DFT results

HgZnSeTe [R3m], +1% uniaxial strain along [11-20] / DFT-PBE / a-axis length: 4.398 angstrom / unit-cell edge length c: 21.40 angstrom / theoretical density: 6.522 g/cm³ / nearest-neighbor distance averaged over all atoms: 2.586 angstrom / shortest Te–neighbor distance in the first coordination shell: 2.685 angstrom / d_max from Te to its first coordination shell: 2.846 angstrom
NaSbVO4 [P4_322, tetragonal] / PBE+U / a-axis length: 6.421 angstrom / unit-cell edge length c: 9.023 angstrom
WReS2Se2 [R3m, rhombohedral] / PBE+D3(BJ) / a-axis length: 3.189 angstrom / unit-cell edge length c: 37.70 angstrom / theoretical density: 8.882 g/cm³ / nearest-neighbor distance averaged over all atoms: 2.443 angstrom
wurtzite InP [P63mc], +1.6% uniaxial strain along [1-100] / DFT-PBEsol / a-axis length: 4.194 angstrom / unit-cell edge length c: 6.789 angstrom / theoretical density: 4.734 g/cm³ / nearest-neighbor distance averaged over all atoms: 2.548 angstrom / shortest P–neighbor distance in the first coordination shell: 2.548 angstrom / d_max from P to its first coordination shell: 2.558 angstrom [observed: InP (P63mc): a = 4.142, c = 6.801 Å (nanostructure, X-ray diffraction); unstrained InP (cubic -43m, F-43m): density 4787 kg/m³, or 4.787 g/cm³]
Hf2Ta3C5 [R-3m, rhombohedral], -1% [1-100] uniaxial strain / DFT-PBEsol / a-axis length: 3.165 angstrom / unit-cell edge length c: 39.17 angstrom / theoretical density: 13.99 g/cm³ / nearest-neighbor distance averaged over all atoms: 2.234 angstrom / shortest C–neighbor distance in the first coordination shell: 2.218 angstrom / d_max from C to its first coordination shell: 2.298 angstrom
LaLuAl2O6 [P-3m1], at 6 GPa / DFT-r2SCAN / a-axis length: 3.490 angstrom / unit-cell edge length c: 11.36 angstrom / theoretical density: 6.427 g/cm³ / nearest-neighbor distance averaged over all atoms: 1.922 angstrom / shortest Lu–neighbor distance in the first coordination shell: 2.228 angstrom / d_max from Lu to its first coordination shell: 2.228 angstrom
HgGa2S4 [Ama2], +1.2% biaxial strain in the (001) plane / DFT-r2SCAN / a-axis length: 7.863 angstrom / lattice parameter b: 7.901 angstrom / unit-cell edge length c: 10.47 angstrom / theoretical density: 4.784 g/cm³ / nearest-neighbor distance averaged over all atoms: 2.310 angstrom / shortest S–neighbor distance in the first coordination shell: 2.221 angstrom [observed: unstrained HgGa2S4 (defect chalcopyrite, I-4): density 5 g/cm³]
SnSi6C7 [R3m, rhombohedral], ε_biax = +1% in the (11-20) plane / DFT-PBE / a-axis length: 3.187 angstrom / unit-cell edge length c: 55.16 angstrom / theoretical density: 3.838 g/cm³ / nearest-neighbor distance averaged over all atoms: 1.920 angstrom / shortest Sn–neighbor distance in the first coordination shell: 2.066 angstrom / d_max from Sn to its first coordination shell: 2.238 angstrom
Co2ZrSi2 [I4/mmm, tetragonal], ε_biax = +1.5% in the (001) plane / DFT-PBEsol / a-axis length: 3.759 angstrom / unit-cell edge length c: 9.473 angstrom / theoretical density: 6.583 g/cm³ / nearest-neighbor distance averaged over all atoms: 2.364 angstrom / shortest Co–neighbor distance in the first coordination shell: 2.229 angstrom / d_max from Co to its first coordination shell: 2.229 angstrom
Eu3Pt7C2 [R-3m, rhombohedral] / PBE+U / a-axis length: 5.648 angstrom / unit-cell edge length c: 22.75 angstrom
TaNbO5 [Pm, monoclinic], ε_biax = -1.5% in the (001) plane / DFT-PBEsol / a-axis length: 3.782 angstrom / lattice parameter b: 3.798 angstrom / unit-cell edge length c: 6.845 angstrom / theoretical density: 6.221 g/cm³ / nearest-neighbor distance averaged over all atoms: 1.901 angstrom / shortest Nb–neighbor distance in the first coordination shell: 1.866 angstrom
SnSiGe2 [P-4m2, tetragonal] / DFT-PBE / a-axis length: 4.159 angstrom / unit-cell edge length c: 5.933 angstrom / theoretical density: 4.726 g/cm³ / nearest-neighbor distance averaged over all atoms: 2.515 angstrom
cubic BaZrO3 [Pm-3m, cubic] / DFT-PBE / a-axis length: 4.231 angstrom / theoretical density: 6.062 g/cm³ / nearest-neighbor distance averaged over all atoms: 2.291 angstrom / shortest Ba–neighbor distance in the first coordination shell: 2.992 angstrom / d_max from Ba to its first coordination shell: 2.992 angstrom [observed: a = 4.19 Å, density 6.24 g/cm³ (cubic perovskite)]
Sb2B3N5 [R3m, rhombohedral], -2% [0001] uniaxial strain / DFT-PBEsol / a-axis length: 2.841 angstrom / unit-cell edge length c: 39.81 angstrom / theoretical density: 6.192 g/cm³ / nearest-neighbor distance averaged over all atoms: 1.715 angstrom / shortest B–neighbor distance in the first coordination shell: 1.487 angstrom / d_max from B to its first coordination shell: 1.715 angstrom
NiAs-type CrSb / DFT-PBE / a-axis length: 4.016 angstrom / unit-cell edge length c: 5.860 angstrom / theoretical density: 7.051 g/cm³ / nearest-neighbor distance averaged over all atoms: 2.743 angstrom [observed: a = 4.108, c = 5.44 Å (NiAs type, Cr-rich, alloy with 45.7 at.% Sb), density 7.11 g/cm³ (hexagonal, 298 K)]
HfSnS3Se, sheet / DFT (LDA) / a-axis length: 3.608 angstrom / lattice parameter b: 6.375 angstrom / nearest-neighbor distance averaged over all atoms: 2.536 angstrom / thickness d from the bottommost to the topmost atom: 3.070 angstrom